Calculations on Tl2PbI4 [#12] with DD-RSH-CAM yield a calculated VBM–CBM gap of 3.13 eV.
With HSE06, we obtain for GaSb [P42/mnm] a calculated VBM–CBM gap of 0.70 eV. When GaSb (zincblende, F-43m) is measured, the band gap is 0.81 eV (4 K).
Calculations on ZrMnAu4 [#12] with HSE06 yield a calculated VBM–CBM gap of 0.00 eV.
With HSE06+D3(BJ), we obtain for HgHBr [#1] (at the lattice parameters of HgHI) a calculated VBM–CBM gap of 2.52 eV.